When Pb4SSe2Te in P4/mmm (+1% biaxial strain in the (001) plane) is calculated with LDA (remark: without LO-TO splitting), the highest zone-center phonon frequency is 188 cm⁻¹.

When monoclinic AlGaO$_{8}$V$_{2}$ in Cm, no. 8 is calculated with MACE-MPA-0 (machine-learned potential), the transverse speed of sound in a polycrystal is 3.817 km/s and the elastic Debye temperature is 562.8 K.

When hexagonal AgCeGe in P6$_{3}$mc, no. 186 is calculated with GGA-PBEsol (remark: without LO-TO splitting), the highest zone-center phonon frequency is 197 cm⁻¹.

We ran HSE06 on tetragonal GaLiMn$_{2}$O$_{4}$ in I$\bar{4}$2m, no. 121 (remark: not the ground state) and found that its largest spin moment on one atom is 4.266 μB.

When tetragonal O$_{3}$RuSr in I4/mcm, no. 140 (+1% [001] uniaxial strain) is calculated with MACE-MPA-0 (machine-learned potential), the volume is 12.6 Å³ per atom. Experiment gives unstrained O3RuSr (Pnma) a volume of 12.08 Å³/atom (diffraction).

We ran rVV10 on VZrSnSe6 in R3 and found that its computed band gap is 0.00 eV.

When Na3CuAgAuC6 in Cm is calculated with HSE06, the highest zone-centre vibration of the computed cell is 2059 cm⁻¹ and the energy of mixing from Na3Ag2AuC6 and Na3Cu2AuC6 in the C2/m structure is 0.408 meV/atom.

We ran PET-OMat-S (machine-learned potential) on cubic BaSnSr in F$\bar{4}$3m, no. 216 and found that its volume is 46.8 Å³ per atom.